Calculated properties

## ordered CrI0.5Br2.5, nanosheet
vdW-DF2 results
magnetization M: 0.75 μ_B/atom

## BaCuNiAs2 (space group I-4m2), (100) surface, 6.3 Å film
PET-OMat-S (machine-learned potential) results
E_surf: 0.62 J/m^2

## GeSi3O8 (space group P2/m), neutral Si-on-Ge antisite, 48-atom cell, from the pure elements
MACE-MPA-0 (machine-learned potential) results
formation energy: -3.11 eV

## wurtzite InN (10-10), 12.3 Å film
DFT-PBEsol results
EA: 4.97 eV
measured: InN (P63mc): electron affinity 5.8 eV (approximate value)

## VSnSSe3 (space group Cm)
DFT-PBE results
mean density of states in a window of roughly ±0.2 eV centred on EF: 0.475 states/eV per atom
spin polarization ratio near the Fermi energy: 36.28 %
largest local spin magnetic moment μ_spin: 0.724 Bohr magnetons

## Ti3HfCN3 (space group R3m), Bi substituting for Hf, 1 in 4
DFT-PBEsol results
substitutional energy: 8.14 eV

## hexagonal-diamond Ge (space group P63/mmc), (11-20) surface, 4.0 Å film, hydrogen-capped
hybrid DFT (HSE06) results
valence band maximum below the vacuum level: 5.86 eV

## SnGe2SeTe2 (space group P3m1)
DFT-PBE results
lowest ω_opt(Γ) (< 0 if imaginary): 49.06 cm-1

## ordered In0.5Ga0.5P0.5As0.5 (space group Cm)
PET-OMAD-S (machine-learned potential) results
V/N: 24.1 A^3/atom

## cadmium arsenide (CdAs) (space group Pbca), (001) surface plane, 8.0 Å film
PET-OMAD-S (machine-learned potential) results
E_surf: 0.42 J/m^2

## ordered GaTe0.5Se0.5 (space group R3m), nanosheet, 1 layer
HSE06@PBE results
calculated Eg (direct): 1.921 eV
measured: GaTe0.5Se0.5 (alloy, monoclinic, C2/m): band gap 1.8 eV (nanostructure, photoluminescence)

## ordered SnTe0.5S0.5Se (space group P2/m), nanosheet, 1 layer
PBE+D3(BJ) results
remark: doubtful
vacuum work function: 4.95 eV